Computed values

With DFT (LDA), we obtain for rhombohedral vanadium sesquioxide (-3.6% equibiaxial strain in (10-10), other strain components zero) a density of states within about 0.2 eV of the Fermi level of 0.595 states/eV per atom, a spin polarisation near the Fermi level of 62.56 % and a largest spin moment on one atom of 1.155 μB. As measured, unstrained V2O3 (R-3c) has an ordered moment of 1.2 μB (for V).

Calculations on scheelite-type ScVO4 (I41/a) (-1.5% biaxial strain in the (001) plane) with DFT (r2SCAN) yield a lowest optical phonon at the zone centre (negative if imaginary) of 178.4 cm⁻¹, a mean electronic relative permittivity of 5.518, a long-wavelength refractive index (mean over directions) of 2.349 and a birefringence (extraordinary less ordinary index) of -0.165.

Calculations on AuInTe2 (P1, triclinic) (+1.6% equibiaxial strain in (001), other strain components zero) with DSH yield a calculated band gap of 1.66 eV.

Calculations on WMoIrCo (Pmmm) with SevenNet-l3i5 (machine-learned potential) yield an energy of formation of -0.12 eV per atom.

Calculations on ordered Ge0.75Sn0.25Te (R-3m, rhombohedral) with DFT (r2SCAN) (remark: without LO-TO splitting) yield a top optical phonon of 155 cm⁻¹.

Calculations on ordered CdS0.6Te0.4 (I-4m2, tetragonal) (-0.75% uniaxial strain parallel to [001]) with PET-OMAD-S+D3(BJ) (machine-learned potential) yield a volume of 27.3 Å³ per atom.

Calculations on BaMgBiF (P4/nmm, tetragonal) with DFT (PBEsol) yield a bulk modulus of 40 GPa.

With DFT (LDA), we obtain for rubidium azide (P4/mmm, tetragonal) a volume of 17.5 Å³ per atom.

With PET-OMat-S+D3(BJ) (machine-learned potential), we obtain for ordered Mg0.5Cd0.5SnP2 (I-4, tetragonal) a shear modulus (Hill average) of 28.59 GPa, a Young's modulus (Hill average) of 74.18 GPa, an elastic constant C11 of 85.17 GPa, an elastic constant C12 of 48.80 GPa, an elastic constant C13 of 49.62 GPa and an elastic constant C33 of 82.40 GPa.

With hybrid DFT (HSE06), we obtain for BaPdSiGe2 (I4mm) (+3% biaxial strain in the (100) plane) (remark: without LO-TO splitting) a top optical phonon of 264 cm⁻¹.

With DFT (r2SCAN), we obtain for Cs2HfCl4Br2 (I4/mmm, tetragonal) a volume of 33.7 Å³ per atom.

With optB86b-vdW, we obtain for Ti4Zn (I4/mmm, tetragonal) (biaxially strained by +2.4% in the (100) plane) a density of states within about 0.2 eV of the Fermi level of 1.308 states/eV per atom.

With MACE-MPA-0 (machine-learned potential), we obtain for Sr2Sc (I4/mmm, tetragonal) a lowest optical phonon at the zone centre (negative if imaginary) of 79.02 cm⁻¹.

With rev-vdW-DF2, we obtain for ordered Ga0.2Al0.8Sb0.4As0.6 (R3m, rhombohedral) (remark: doubtful: it includes the strain energy of another functional's geometry) an energy of formation of -0.31 eV per atom.

With DFT (PBEsol), we obtain for Be2Zn3CdSe2Te4 (C2) (remark: without LO-TO splitting) a top optical phonon of 467 cm⁻¹.

With DFT (PBEsol), we obtain for Ba2Al4Si3Sn (P-4m2) a bulk modulus of 60 GPa.

Calculations on CsRb2AgF4 (Imm2, orthorhombic) with DFT (r2SCAN) yield a static permittivity of 7.2.

With GAM, we obtain for MgLaNi2Ge2 (P-3m1, trigonal) a volume of 18.1 Å³ per atom.

With DFT (r2SCAN), we obtain for Cd5ZnSTe5 (P3m1, trigonal) a lattice constant a of 4.497 Å, a lattice constant c of 22.20 Å, a density of 5.542 g/cm³ and a mean distance to the nearest neighbour of 2.717 Å.

With hybrid DFT (HSE06), we obtain for B4P2AsSb (P-4m2, tetragonal) (-4.5% uniaxial strain parallel to [001]) a calculated band gap of 1.02 eV.

With DFT (r2SCAN), we obtain for ordered Al0.5In0.5GaNAs (Pm, monoclinic) (+4.5% equibiaxial strain in (001), other strain components zero) (remark: doubtful: the gap is so narrow that the bands may be crossed or inverted) a calculated band gap of 0.03 eV.

Calculations on SnHf3O8 (Immm, orthorhombic) with DFT (r2SCAN) yield a density of 8.681 g/cm³, a mean distance to the nearest neighbour of 2.075 Å, a lattice constant a of 6.434 Å, a lattice constant b of 6.803 Å, a lattice constant c of 6.837 Å and a mean distance from the Hf site to its 6 nearest neighbours of 2.088 Å.

With DFT (r2SCAN), we obtain for YCu4In (F-43m, cubic) a longitudinal speed of sound in a polycrystal of 4.803 km/s, a transverse speed of sound in a polycrystal of 2.619 km/s and an elastic Debye temperature of 349.1 K. Measurements on it find a Debye temperature of 330 K (calorimetric, relaxation calorimetry).

Calculations on BaPtCu4 (P-6m2, hexagonal) with TM yield a density of states within about 0.2 eV of the Fermi level of 0.287 states/eV per atom.